- LiCa3In in Cmcm: r2SCAN meta-GGA shear modulus 19 GPa, Young's modulus E 45 GPa
- rhombohedral Sc2Cu5Ga3 in R-3m: r2SCAN meta-GGA shear modulus 43 GPa, Young's modulus E 116 GPa
- Ni7SbAs2 in P63cm: r2SCAN+rVV10 shear modulus 29 GPa, Young's modulus E 82 GPa
- rhombohedral V3MoO6 in R3: r2SCAN+rVV10 shear modulus 87 GPa, Young's modulus E 231 GPa
- orthorhombic Gd2(CN2)NBr in Cmmm: r2SCAN meta-GGA shear modulus 35 GPa, Young's modulus E 94 GPa
- HfTi2O in Cmmm: r2SCAN meta-GGA shear modulus 108 GPa, Young's modulus E 264 GPa
- monoclinic Mg7Pd2Ga2 in C2/m: r2SCAN meta-GGA shear modulus 37 GPa, Young's modulus E 94 GPa
- NaMnAsO4 in Pnma: r2SCAN+U shear modulus 39 GPa, Young's modulus E 101 GPa
- tetragonal Y2Ge2O7: r2SCAN meta-GGA shear modulus 61 GPa, Young's modulus E 161 GPa
- rhombohedral Mo2O3 in R-3c: r2SCAN+rVV10 shear modulus 172 GPa, Young's modulus E 434 GPa
- orthorhombic Zr3NiO in Cmcm: r2SCAN meta-GGA shear modulus 76 GPa, Young's modulus E 196 GPa
- orthorhombic CaSnO3: r2SCAN+rVV10 shear modulus 90 GPa, Young's modulus E 229 GPa [lab value: shear modulus 89.3 GPa (powder, ultrasonic interferometry)]
- monoclinic HfSi2O6 in C2/c: DFT (PBEsol) shear modulus 57 GPa, Young's modulus E 143 GPa
- orthorhombic Ti3PN in Cmcm: r2SCAN meta-GGA shear modulus 124 GPa, Young's modulus E 310 GPa
- monoclinic InTa3O9 in P2_1/m: r2SCAN meta-GGA shear modulus 61 GPa, Young's modulus E 157 GPa
- Mn3Co8Si5 in Pm-3m: r2SCAN meta-GGA shear modulus 128 GPa, Young's modulus E 325 GPa